With hybrid DFT (HSE06), we obtain for V_Li⁰ (site 6 of 6) in Li3TaO4 [P2/c, monoclinic] (48-atom supercell) a calculated widest DOS gap near the Fermi level EF of 5.234 eV, a calculated E_LUMO − E_HOMO of 0.000 eV, a net spin magnetic moment per cell of 1 Bohr magnetons and a highest spin moment of any atom of 0.220 Bohr magnetons. In the lab, undoped Li3TaO4 (alloy, Fm-3m) shows a band gap of 4.65 eV.
With rVV10, we obtain for Mo4S2Se3Te3 [P1] (remark: doubtful: it relaxed to a cell whose proportions differ from the given one's by over 8%) a calculated widest DOS gap near the Fermi level EF of 0.660 eV and a calculated E_LUMO − E_HOMO of 0.660 eV.